Simulation summary

| compound | space group | case | measured | method | remark | result |
|---|---|---|---|---|---|---|
| calcite-type VBO3 | - | -0.5% biaxial strain in the (0001) plane | - | SCAN | - | largest atomic spin magnetic moment 1.898 μB |
| CTe3O | Cm, monoclinic | - | - | rev-vdW-DF2 | - | ρ 6.136 g cm⁻³; average nearest-neighbor distance 2.251 angstrom; unit-cell edge length a 14.35 angstrom; length of lattice vector b 3.349 angstrom; c-axis length 9.478 angstrom; conventional unit-cell parameter β 102.4 degrees |
| FeZnTe2 | P-4m2, tetragonal | - | - | rev-vdW-DF2 | - | average volume per atom 24.9 Å3/atom |
| Ti4WN5 | Immm, orthorhombic | - | - | PBEsol | - | formation enthalpy -1.60 eV per atom |
| Hf3CN2 | P6322, hexagonal | +2.4% biaxial strain in the (0001) plane | - | r2SCAN | doubtful | ΔE vs. the undeformed cell 26.86 meV/atom |
| Pt3Pd3GeSi2 | Amm2, orthorhombic | -1.2% biaxial strain in the (001) plane | - | revPBE | - | density of states within about 0.2 eV of the Fermi energy 0.199 states/eV per atom |
| ordered Zr0.5Ti0.5Ge | R-3m, rhombohedral | - | - | PBE | - | ρ 6.208 g cm⁻³; average nearest-neighbor distance 2.641 angstrom; unit-cell edge length a 3.815 angstrom; c-axis length 18.10 angstrom; minimum Ti–neighbor distance d_min 2.610 angstrom |
| CuH | P63mc | +2% biaxial strain in the (10-10) plane | - | CHGNet 0.3.0 (machine-learned potential) | without LO-TO splitting | highest optical phonon frequency at Γ 1176 cm^-1 |
| ScTlMo2O8 | P-3m1, trigonal | -2.4% uniaxial strain along [0001] | - | PET-OMat-S (machine-learned potential) | - | average volume per atom 18.7 Å3/atom |
| ordered In0.75Ga0.25Sb | P-43m, cubic | - | - | SCAN | - | calculated band gap 0.00 eV |
| tetragonal BaTiO3 | P4mm, tetragonal | +1% uniaxial strain along [100] | unstrained BaTiO3 (P4mm): highest zone-centre phonon = 515 cm⁻¹ (single crystal, Raman) | SevenNet-l3i5 (machine-learned potential) | without LO-TO splitting | highest optical phonon frequency at Γ 554 cm^-1 |
| PtReTe4 | P2/m | - | - | PBEsol | - | magnetic moment 0.10 μB per atom |
| Sn3SiO8 | Cmmm | - | - | PBEsol | - | unit-cell edge length a 6.533 angstrom; length of lattice vector b 6.546 angstrom; c-axis length 6.184 angstrom; ρ 6.433 g cm⁻³; average nearest-neighbor distance 1.910 angstrom |
| Ta6O13 | C2/m, monoclinic | +1.6% biaxial strain in the (001) plane | - | rSCAN | - | density of states within about 0.4 eV of the Fermi energy 0.282 states/eV per atom |
| MnFe2Ni9 | P4/mmm | +1.5% biaxial strain in the (001) plane | - | MACE-MPA-0 (machine-learned potential) | - | ΔE vs. the undeformed cell 4.099 meV/atom; average in-plane stress (σxx + σyy)/2 (tensile > 0) 3.728 GPa |
| ordered Mn3Al0.5Ga0.5C | P4/mmm, tetragonal | - | - | WC | - | density of states within about 0.2 eV of the Fermi energy 0.802 states/eV per atom; spin polarization near the Fermi level -39.15 %; largest atomic spin magnetic moment 1.866 μB |
| ordered NiSi0.25Ge0.75 | Pm, monoclinic | -2% uniaxial strain along [010] | - | r2SCAN | - | density of states within about 0.2 eV of the Fermi energy 0.271 states/eV per atom; ΔE vs. the undeformed cell 2.106 meV/atom; stress along the uniaxial loading direction (positive for tension) -2.284 GPa |
| Ag | Im-3m, cubic | - | Ag (Fm-3m): volume = 16.87 Å³/atom (diffraction) | r2SCAN | - | average volume per atom 17.5 Å3/atom |
| Li2AgF3 | P63/mcm | - | - | WC | - | average volume per atom 10.7 Å3/atom |
| Zn2AsI | R-3m, rhombohedral | - | - | PBEsol | - | average volume per atom 21.6 Å3/atom |
| GaBPAs | P3m1, trigonal | -1.6% biaxial strain in the (0001) plane | - | r2SCAN | - | density of states within about 0.2 eV of the Fermi energy 0.056 states/eV per atom; ΔE vs. the undeformed cell 6.598 meV/atom; average in-plane stress (σxx + σyy)/2 (tensile > 0) -3.902 GPa |
| MgZnO2 | P-6m2 | -1.5% biaxial strain in the (10-10) plane | - | WC | - | average volume per atom 11.1 Å3/atom |
| CdI2-type HfS2 | - | +1.5% biaxial strain in the (0001) plane | - | optB88-vdW | - | average volume per atom 22.8 Å3/atom |
| HfZr5N6 | Pmmm, orthorhombic | +5.4% shear strain between [010] and [100] | - | PBEsol | - | average nearest-neighbor distance 2.262 angstrom; minimum first-shell distance around Zr 2.269 angstrom; maximum first-shell bond length around zirconium 2.303 angstrom |
| Mn3CoSi4 | R3, rhombohedral | - | - | PBE | - | density of states within about 0.2 eV of the Fermi energy 0.641 states/eV per atom; spin polarization near the Fermi level -24.81 %; largest atomic spin magnetic moment 0.673 μB |
| Co2Pd2Fe | R3m, rhombohedral | - | - | EAM (force field) | without LO-TO splitting | highest optical phonon frequency at Γ 282 cm^-1 |
| SiGeP2O | P21, monoclinic | - | - | PBEsol | - | mh* (harmonic average over directions) 0.648 m0 |
| Ag3Cu9Sn4 | Pm | - | - | r2SCAN+D3(BJ) | doubtful: it includes the strain energy of another functional's geometry | formation enthalpy 0.07 eV per atom |
| MnSe2O6 | P21/c, monoclinic | +1.5% uniaxial strain along [001] | - | PBEsol | - | magnetic moment 0.33 μB per atom |
| NiAs-type PdSb | - | +4.5% biaxial strain in the (10-10) plane, other dimensions held | - | PBE | - | density of states within about 0.2 eV of the Fermi energy 0.488 states/eV per atom; ΔE vs. the undeformed cell 52.08 meV/atom; average in-plane stress (σxx + σyy)/2 (tensile > 0) 7.901 GPa |
| Mo2Pt3 | P-3m1, trigonal | on the lattice of Mo2Ru3 | - | vdW-DF-C09 | - | density of states within about 0.2 eV of the Fermi energy 1.303 states/eV per atom |
| Fe3PdNi2 | C2/m, monoclinic | +1% biaxial strain in the (001) plane | - | PBEsol | - | average volume per atom 11.8 Å3/atom |